Calculations on tetragonal Mg₂Zn₃S₅ in I4/mmm with r²SCAN yield a density of 4.007 g/cm³, a mean distance to the nearest neighbour of 2.531 Å, a lattice constant a of 3.622 Å, a lattice constant c of 25.59 Å and a mean distance from the S site to its 6 nearest neighbours of 2.561 Å.
Calculations on HfCu3 in Pm-3m with r²SCAN yield a density of 10.59 g/cm³, a mean distance to the nearest neighbour of 2.735 Å, a lattice constant a of 3.868 Å and a mean distance from the Hf site to its 12 nearest neighbours of 2.735 Å.
Calculations on In3BP4 in R3m with r²SCAN yield a density of 4.460 g/cm³, a mean distance to the nearest neighbour of 2.340 Å, a lattice constant a of 3.963 Å, a lattice constant c of 39.34 Å and a mean distance from the In site to its 4 nearest neighbours of 2.504 Å.
Calculations on tetragonal NbMo₇ in I4/mmm with r²SCAN yield a density of 9.978 g/cm³, a mean distance to the nearest neighbour of 2.736 Å, a lattice constant a of 4.477 Å, a lattice constant c of 12.70 Å and a mean distance from the Nb site to its 8 nearest neighbours of 2.754 Å.
Calculations on orthorhombic Sr₄Ag₃AuP₂Sb₂ in Imm2 with r²SCAN yield a density of 6.259 g/cm³, a mean distance to the nearest neighbour of 2.866 Å, a lattice constant a of 4.596 Å, a lattice constant b of 17.07 Å, a lattice constant c of 7.955 Å and a mean distance from Ag to its 3 nearest neighbours of 2.657 Å.
Calculations on CaPdCu4 in F-43m with r²SCAN yield a density of 7.697 g/cm³, a mean distance to the nearest neighbour of 2.613 Å, a lattice constant a of 7.019 Å and a mean distance from the Cu site to its 6 nearest neighbours of 2.481 Å.
With r²SCAN, we obtain for tetragonal CsKCa₂As₂ in P4mm a density of 3.130 g/cm³, a mean distance to the nearest neighbour of 3.161 Å, a lattice constant a of 5.158 Å, a lattice constant c of 8.015 Å and a mean distance from the As site to its 4 nearest neighbours of 2.968 Å.
Calculations on tetragonal Ba₄AsBiO in I4mm with r²SCAN yield a density of 5.634 g/cm³, a mean distance to the nearest neighbour of 2.937 Å, a lattice constant a of 5.201 Å, a lattice constant c of 18.51 Å and a mean distance from the As site to its 9 nearest neighbours of 3.575 Å.
With r²SCAN, we obtain for monoclinic Bi₃SbO₂Se₄ in Cm a density of 7.250 g/cm³, a mean distance to the nearest neighbour of 2.441 Å, a lattice constant a of 15.70 Å, a lattice constant b of 4.015 Å, a lattice constant c of 7.970 Å and a β of the conventional cell of 90.62 °.
Calculations on monoclinic NaAuGeSe₂ in P2/c with r²SCAN yield a density of 5.831 g/cm³, a mean distance to the nearest neighbour of 2.567 Å, a lattice constant a of 7.107 Å, a lattice constant b of 4.945 Å, a lattice constant c of 7.426 Å and a β of the conventional cell of 100.5 °.
With r²SCAN, we obtain for monoclinic AgIn₂NiBiSb in C2 a density of 9.156 g/cm³, a mean distance to the nearest neighbour of 2.869 Å, a mean distance from Bi to its 15 nearest neighbours of 3.358 Å and a mean distance from Sb to its 15 nearest neighbours of 3.344 Å.
With r²SCAN, we obtain for cubic Au₄Ca₄BiSb₃ in P-43m a density of 8.037 g/cm³, a mean distance to the nearest neighbour of 2.929 Å, a lattice constant a of 6.801 Å, a mean distance from Bi to its 4 nearest neighbours of 2.992 Å and a mean distance from Sb to its 4 nearest neighbours of 2.929 Å.
Calculations on orthorhombic BaSrZn₄In₂Ga₂ in Amm2 with r²SCAN yield a density of 6.180 g/cm³, a mean distance to the nearest neighbour of 2.794 Å, a lattice constant a of 6.426 Å, a lattice constant b of 6.389 Å, a lattice constant c of 11.20 Å and a mean distance from the Zn site to its 8 nearest neighbours of 2.937 Å.
With r²SCAN, we obtain for monoclinic MgPbP₂O₈ in C2/m a density of 4.896 g/cm³, a mean distance to the nearest neighbour of 1.617 Å, a lattice constant a of 8.017 Å, a lattice constant b of 5.330 Å, a lattice constant c of 6.691 Å and a β of the conventional cell of 90.53 °.
Calculations on trigonal RbLiZrF₆ in P312 with r²SCAN yield a density of 3.198 g/cm³, a mean distance to the nearest neighbour of 2.109 Å, a lattice constant a of 5.412 Å, a lattice constant c of 6.092 Å and a mean distance from the Zr site to its 6 nearest neighbours of 2.016 Å.
Calculations on cubic YIr₄In in F-43m with r²SCAN yield a density of 15.48 g/cm³, a mean distance to the nearest neighbour of 2.786 Å, a lattice constant a of 7.473 Å and a mean distance from the Ir site to its 6 nearest neighbours of 2.642 Å.
Calculations on triclinic Nb₄N₄S₃O in P1 with r²SCAN yield a density of 5.441 g/cm³, a mean distance to the nearest neighbour of 2.129 Å, a lattice constant a of 5.220 Å, a lattice constant b of 5.395 Å, a lattice constant c of 6.001 Å and a mean distance from O to its 3 nearest neighbours of 2.147 Å.
With GGA-PBEsol, we obtain for monoclinic Ra₄Sr₂Se₅S in C2/m a density of 5.955 g/cm³, a mean distance to the nearest neighbour of 3.184 Å, a lattice constant a of 8.029 Å, a lattice constant b of 13.89 Å, a lattice constant c of 8.028 Å and a β of the conventional cell of 110.2 °.
Calculations on rhombohedral CdPbF₆ in R-3 with r²SCAN yield a density of 5.767 g/cm³, a mean distance to the nearest neighbour of 2.095 Å, a lattice constant a of 5.311 Å, a lattice constant c of 15.33 Å and a mean distance from the Cd site to its 6 nearest neighbours of 2.222 Å.
Calculations on CrSnGe in I4mm with r²SCAN yield a density of 8.303 g/cm³, a mean distance to the nearest neighbour of 2.606 Å, a mean distance from Sn to its 14 nearest neighbours of 2.990 Å and a mean distance from Ge to its 14 nearest neighbours of 2.948 Å.
Calculations on tetragonal CuAl₇ in P4/mmm with r²SCAN yield a density of 3.439 g/cm³, a mean distance to the nearest neighbour of 2.747 Å, a lattice constant a of 3.941 Å, a lattice constant c of 7.849 Å and a mean distance from the Cu site to its 12 nearest neighbours of 2.751 Å.
With r²SCAN, we obtain for tetragonal W₂SO₅ in P4mm a density of 5.525 g/cm³, a mean distance to the nearest neighbour of 1.870 Å, a lattice constant a of 5.186 Å, a lattice constant c of 5.362 Å, a mean distance from O to its nearest neighbour of 1.852 Å and a mean distance from S to its nearest neighbour of 2.114 Å.
As measured, Co2FeIn (Fm-3m) has a = 5.716 Å (diffraction). With r²SCAN, we obtain for Heusler Co2FeIn in Fm-3m a density of 9.134 g/cm³, a mean distance to the nearest neighbour of 2.573 Å, a lattice constant a of 5.942 Å and a mean distance from the In site to its 8 nearest neighbours of 2.573 Å.
Calculations on tetragonal AlGaN₂ in P-4m2 (superlattice, 4/4 stacking) with r²SCAN yield a density of 4.744 g/cm³, a mean distance to the nearest neighbour of 1.917 Å, a lattice constant a of 3.139 Å, a lattice constant c of 17.72 Å, a mean distance from Al to its 4 nearest neighbours of 1.898 Å and a mean distance from Ga to its 4 nearest neighbours of 1.944 Å.
With r²SCAN, we obtain for trigonal Sr₃TiSn₂O₉ in P-3m1 a density of 5.943 g/cm³, a mean distance to the nearest neighbour of 2.150 Å, a lattice constant a of 5.669 Å, a lattice constant c of 6.948 Å and a mean distance from Sr to its 12 nearest neighbours of 2.836 Å.
With r²SCAN, we obtain for tetragonal Mg₃Ru₂Ag in P4/mmm a density of 6.505 g/cm³, a mean distance to the nearest neighbour of 2.717 Å, a lattice constant a of 3.291 Å, a lattice constant c of 9.027 Å and a mean distance from the Ru site to its 14 nearest neighbours of 2.911 Å.
Calculations on orthorhombic TaRu₄Al₃ in Pmmm with r²SCAN yield a density of 9.922 g/cm³, a mean distance to the nearest neighbour of 2.602 Å, a lattice constant a of 3.067 Å, a lattice constant b of 4.283 Å, a lattice constant c of 8.488 Å and a mean distance from the Ta site to its 8 nearest neighbours of 2.630 Å.
As measured, Se (gray (metallic), hexagonal, P3121) has a density of 4.81 g/cm³ (293 K). Calculations on orthorhombic elemental selenium in Cmcm with HSE06+D3 yield a density of 4.218 g/cm³, a mean distance to the nearest neighbour of 2.147 Å, a lattice constant a of 10.21 Å, a lattice constant b of 5.828 Å, a lattice constant c of 4.178 Å and a mean distance from the Se site to its first shell of neighbours of 2.147 Å.
With HSE06, we obtain for SrCaPb2TeSeS2 in Pm a density of 5.774 g/cm³, a mean distance to the nearest neighbour of 2.944 Å, a lattice constant a of 7.507 Å, a lattice constant b of 4.340 Å, a lattice constant c of 7.586 Å and a β of the conventional cell of 108.9 °.
With r²SCAN, we obtain for cubic TaIrGe in F-43m (biaxially strained by +0.8% in the (110) plane) a density of 13.67 g/cm³, a mean distance to the nearest neighbour of 2.593 Å, a shortest distance from Ta to its first shell of neighbours of 2.593 Å, a longest distance from Ta to its first shell of neighbours of 2.608 Å and a strain normal to the (110) plane of -0.714 %.
With r²SCAN, we obtain for Cd4Se3Te in R-3m a density of 6.977 g/cm³, a mean distance to the nearest neighbour of 2.870 Å, a lattice constant a of 4.080 Å, a lattice constant c of 40.33 Å and a mean distance from the Cd site to its 6 nearest neighbours of 2.895 Å.
Calculations on cubic LuPd₄In in F-43m with r²SCAN yield a density of 11.26 g/cm³, a mean distance to the nearest neighbour of 2.800 Å, a lattice constant a of 7.502 Å and a mean distance from the Pd site to its 6 nearest neighbours of 2.652 Å.